rhombohedral InAlN$_{2}$ (indium aluminum nitride) (space group R3m), +1.6% uniaxial strain along [0001], other dimensions held by DFT (PBE) => average electron effective mass 0.09 m₀
GeSb2Se2Te2, sheet, +0.75% biaxial strain in its plane by TPSS (remark: doubtful) => EA 5.3 eV
tetragonal Ba$_{2}$Ti$_{2}$Fe$_{2}$As$_{4}$O (space group I4/mmm), +1.2% biaxial strain in the (001) plane by CHGNet 0.3.0 (machine-learned potential) => average volume per atom 21 Å³/atom [experiment: unstrained Ba2Ti2Fe2As4O (I4/mmm): volume 20.16 Å³/atom (298 K, diffraction)]
cubic In$_{4}$Sb$_{3}$P (space group P$\bar{4}$3m) by PET-OMAD-S (machine-learned potential) => bulk modulus B$_{0}$ 47 GPa
white tin (Sn), +2% biaxial strain in the (001) plane, other dimensions held by PET-MAD-S 1.6 (machine-learned potential) => strain-induced change in total energy 7.670 meV/atom, mean biaxial stress (tension positive) 2.113 GPa
BiRuSc2O6 (space group R3) by LAK => mean density of states in a window of roughly ±0.2 eV centred on E$_{F}$ 0.433 states/eV per atom, spin polarization near the Fermi level -100 %, max. atomic spin moment m$_{s}$ 0.817 μ_B
MgZr2As3Cl (space group P4/mmm) by DFT (PBEsol) => average volume per atom 22 Å³/atom
PdAu (space group R-3m), +1.6% biaxial strain in the (0001) plane by PET-MAD-S 1.6 (machine-learned potential) => softest optical mode frequency at q = 0 (negative if unstable) 99.76 cm-1
orthorhombic Cs$_{2}$PbSnICl$_{5}$ (space group Pmmm) by DFT (PBE) => unit-cell edge length a 5.669 Å, cell length b 6.159 Å, lattice parameter c 11.34 Å, ρ$_{calc}$ 3.756 g/cm^3, average nearest-neighbor distance ⟨d$_{NN}$⟩ 3.066 Å
trigonal HgZnTe$_{2}$ (mercury zinc telluride) (space group P3m1), +0.5% uniaxial strain along [0001] by PBE0 => calculated direct band gap 1.457 eV
NaLiW2O4 (space group C2/m), +4.5% uniaxial strain along [010] by PET-OMat-S (machine-learned potential) (remark: doubtful: it relaxed to a cell whose proportions differ from the given one's by over 8%) => average volume per atom 11 Å³/atom
β-AgBiSe$_{2}$, +2.4% uniaxial strain along [11-20] by MACE-MPA-0 (machine-learned potential) => softest optical mode frequency at q = 0 (negative if unstable) 48.76 cm-1
monoclinic Ga$_{5}$AlP$_{5}$As (space group Cm), +1% biaxial strain in the (001) plane by DFT (r2SCAN) => m$_{h}$* (harmonic average over directions) 0.256 m₀
trigonal TaSiC$_{2}$ (space group P3m1), P3m1 order with 38% unlike pairs by DFT (r2SCAN) (remark: doubtful: it includes the strain energy of another functional's geometry) => formation energy -0.1 eV atom⁻¹
monoclinic Sn$_{3}$CdO$_{4}$ (tin cadmium oxide) (space group C2/m), +3.6% biaxial strain in the (001) plane by rev-vdW-DF2 => strain-induced change in total energy 14.88 meV/atom, mean biaxial stress (tension positive) 3.806 GPa
hexagonal NbRuB (niobium ruthenium boride) (space group P$\bar{6}$2m) by PET-OMat-S (machine-learned potential) => elastic stiffness c44 162.5 GPa, Hill-averaged Poisson ratio 0.308, polycrystalline longitudinal elastic wave velocity v$_{l}$ 6.737 km/s, v$_{t}$ (polycrystal) 3.548 km/s, elastic-constant Debye temperature T$_{D}$ 509.7 K [experiment: NbRuB (Pmma): Debye temperature 468 K (from the low-temperature heat capacity)]
monoclinic Pd$_{3}$Ni$_{5}$Si$_{8}$ (palladium nickel silicide) (space group Pm), -1.5% biaxial strain in the (010) plane by MACE-MPA-0 (machine-learned potential) => strain-induced change in total energy 2.552 meV/atom, mean biaxial stress (tension positive) -2.000 GPa
MgZnCu (space group Imma), +3.6% uniaxial strain along [100] by DFT (LDA) => average volume per atom 14 Å³/atom
alpha-NaS, +3% uniaxial strain along [11-20], other dimensions held by DFT (PBE) => average electron effective mass 0.36 m₀
TiSe2O6 (space group P21/c), +1.6% biaxial strain in the (001) plane by optB86b-vdW+U => calculated direct band gap 2.895 eV
monoclinic intermetallic Ag$_{2}$Cu$_{3}$AuSn$_{2}$ (space group Pm), -1% biaxial strain in the (001) plane by CHGNet 0.3.0 (machine-learned potential) (remark: doubtful: it relaxed to a cell whose proportions differ from the given one's by over 8%) => strain-induced change in total energy 0.689 meV/atom, mean biaxial stress (tension positive) -0.588 GPa
tetragonal In$_{2}$AsP (space group P$\bar{4}$m2), +1% uniaxial strain along [001] by revPBE+D3(BJ) => calculated VBM–CBM gap 0.0 eV
monoclinic CdZnCl$_{4}$ (cadmium zinc chloride) (space group C2/m), +4.5% shear strain between [010] and [001] by PBEsol+D3(BJ) => calculated VBM–CBM gap 3.8 eV
tetragonal Ba$_{2}$ZrSnO$_{6}$ (barium zirconium tin oxide) (space group P4/mmm), +1.2% biaxial strain in the (110) plane by LAK (remark: doubtful) => m$_{h}$* (harmonic average over directions) 1.287 m₀